First-principles data

SnPtS2Se2 (space group C2/m) by PBE (remark: doubtful: it includes the strain energy of another functional's geometry) -> formation energy -0.4 eV atom⁻¹
demicheleite-(Cl) (BiSCl) (space group Pnma, no. 62), pressure: 1.5 GPa by HSE06 -> calculated direct band gap 2.570 eV [experiment: BiSCl (Pnma) at ambient pressure: band gap = 1.9 eV (powder)]
Li2MnF6 (space group P-31c, no. 163), +4.5% strain along the [0001] axis, no transverse cell relaxation by PBEsol+U -> magnetic moment per atom 0.3 μB/atom
rocksalt HfC by AM05 -> atomic volume 12 Å³/atom
CaMnSbBr (space group Pmm2) by MACE-MPA-0 (machine-learned potential) (remark: not the ground state) -> wavenumber of the lowest-lying optical phonon at the Brillouin zone centre (negative if imaginary) 40.67 cm^-1
CaF2-type NiSi2, (111) in-plane biaxial strain of -1% by PBE -> density of states N(E) averaged over approximately E_F ± 0.2 eV 0.301 states/eV per atom, mean carrier speed at the Fermi energy 6.660 10⁵ m/s, ΔE vs. the undeformed cell 1.994 meV atom⁻¹, mean biaxial stress (tension positive) -2.548 GPa
Fe3Co2Ni7 (space group P-4m2), +2.4% biaxial strain in the (001) plane by SevenNet-0 (machine-learned potential) -> ΔE vs. the undeformed cell 5.596 meV atom⁻¹, mean biaxial stress (tension positive) 3.240 GPa
SbPO5 (space group Cc, no. 9) by PBE+D3(BJ) -> calculated direct band gap 1.559 eV